DFT results

1. HfWZn₄ (F-43m), point defect W_Hf×, 24-atom cell, chemical potentials of the pure elements: AM05 (remark: doubtful: it includes the strain energy of another functional's geometry) defect formation enthalpy ΔHf 1.30 eV
2. LaBrI₂ (Cmcm), 2D form, 1 ML: HSE12s electron affinity (EA) 3.42 eV
3. Cu₄NiAgAl₆ (I4/mmm): vdW-DF3-opt2 D(E) averaged from about 0.4 eV below to about 0.4 eV above EF 0.231 states/eV per atom
4. Sr₂Pd₂Ga(100) surface (C2/c), t_film = 9.8 Å: r2SCAN ⟨dNN⟩ 2.726 angstrom, distance between the top and bottom atomic planes of the slab 8.471 angstrom, shortest interatomic contact 2.513 angstrom
5. K₅AuCl₄(110) surface (C2/m), t_film = 12.6 Å: HSE12s+SOC calculated minimum direct band gap 3.751 eV
6. BiSeI (P2₁/m), 2D form, 1 ML: HSE06+D3 calculated minimum direct band gap 2.684 eV, directionally averaged hole effective mass (harmonic mean) 0.827 m0; vs expt.: BiSeI (Pnma): smallest direct gap 1.39 eV (film, room-temperature photoluminescence peak)
7. LiYbS2 (R-3m), Cl substituting for S, 1 in 14: r2SCAN+rVV10 D(E) averaged from about 0.4 eV below to about 0.4 eV above EF 2.938 states/eV per atom
8. Ag6Sn5 (C2/c), neutral Ag interstitial, 44-atom cell: vdW-DF2 D(E) averaged from about 0.4 eV below to about 0.4 eV above EF 0.371 states/eV per atom
9. Co₃Cu₂Al₈ (Cmmm): v2-sregTM D(E) averaged from about 0.4 eV below to about 0.4 eV above EF 0.377 states/eV per atom
10. kieserite-type H₂MnSeO₅, point defect Mn_Se×, 36-atom supercell: PBEsol (remark: not the ground state) total spin moment per cell 21 μB, highest spin magnetic moment among all atomic sites 4.017 μB
11. In₄GaP₂As₃ (P1), point defect N_P (next to 1 Ga and 3 In), 1/6 substitution: r2SCAN lattice parameter a 4.140 angstrom, b 5.849 angstrom, c-axis length 11.01 angstrom, average nearest-neighbor distance at the 4-coordinate dopant site 2.186 angstrom, relative variation of the volume per atom -3.346 %
12. Nb₂IrAl₃ (P6₃/mmc): r2SCAN atomic volume 15.4 A^3/atom
13. Ag8Cu (P-31m), (0001) surface, 13.9 Å film: BEEF-vdW workfunction 4.57 eV
14. Ag₅PO₄Se (P4/nmm), point defect Sb_P, 1/4 substitution: HISS calculated largest spacing between adjacent energy levels near the Fermi level 1.632 eV, calculated electronic gap between occupied and empty levels 1.632 eV
15. B2 CoAl (Pm-3m), point defect B_Al, 12.5% B-doped: rSCAN (remark: doubtful: the k-mesh, or the interpolation on it, may be too coarse) D(E) averaged from about 0.4 eV below to about 0.4 eV above EF 0.462 states/eV per atom
16. W₅Mo₄ (I4/mmm): HSEsol calculated Eg 0.00 eV
17. Ac₃O₄I (P4/mmm), point defect Xeᵢ×, 32-atom cell, chemical potentials of the pure elements: SevenNet-0 (machine-learned potential) defect formation enthalpy ΔHf 3.41 eV
18. Nb₂TaV₂Al (C2/m): SCAN (remark: doubtful: it includes the strain energy of another functional's geometry) formation enthalpy -0.12 eV/atom
19. HfRu₃C (Pm-3m): PBEsol D(E) averaged from about 0.4 eV below to about 0.4 eV above EF 0.320 states/eV per atom
20. Cs2InCrI3Cl3 (Fmm2): MACE-MPA-0 (machine-learned potential) ω_max(Γ) of the simulation cell 273.0 cm⁻¹
21. Ruddlesden-Popper Ba2SnO4 (I4/mmm), (100) surface, 8.3 Å film: HSE06 ⟨dNN⟩ 2.219 angstrom, distance between the top and bottom atomic planes of the slab 6.703 angstrom, shortest interatomic contact 2.010 angstrom
22. SrZnBiH (P3m1): PBEsol formation enthalpy -0.53 eV/atom
23. Sr₂Pt₄Al₃Si (C222), point defect Cd_Al (4-fold site), 1/9 substitution: PBEsol ΔE_sub 1.11 eV
24. ordered ScSe₀.₇₅S₀.₂₅ (Cmmm), point defect V_Se× (site 2 of 2), 32-atom supercell: PBEsol D(E) averaged from about 0.4 eV below to about 0.4 eV above EF 0.558 states/eV per atom
25. Zr₅C₃N₂ (C2/m), point defect Mo_Zr (site 3 of 3), 1/15 substitution: r2SCAN+SOC D(E) averaged from about 0.4 eV below to about 0.4 eV above EF 0.243 states/eV per atom
26. RuPd₃Si₂Ge₂ (Pm): HSE06 D(E) averaged from about 0.4 eV below to about 0.4 eV above EF 0.203 states/eV per atom
27. Cs₂MoOF₅(100) surface (I4mm), t_film = 6.4 Å: PBEsol electron affinity (EA) 3.11 eV
28. ScFe₆Ge₆(10-11) surface (P6/mmm), t_film = 7.5 Å: PBEsol (remark: not the ground state) surface energy 1.76 J/m²
29. SrRuFeO6 (P312), Os substituting for Fe, 1 in 6: OFR2 (remark: doubtful: it includes the strain energy of another functional's geometry) ΔE_sub 0.32 eV
30. TiPtAu(100) surface (P4/nmm), t_film = 10.1 Å: PBEsol surface energy 2.36 J/m²
31. Si15Cl (Cm), middle pair: MS0 (remark: doubtful: it includes the strain energy of another functional's geometry) E(pair) − E(isolated defects) -2.929 eV
32. Zr₂Ir₃PtSi₄ (P-4m2), point defect V_Zr×, 30-atom supercell: PBEsol D(E) averaged from about 0.4 eV below to about 0.4 eV above EF 0.440 states/eV per atom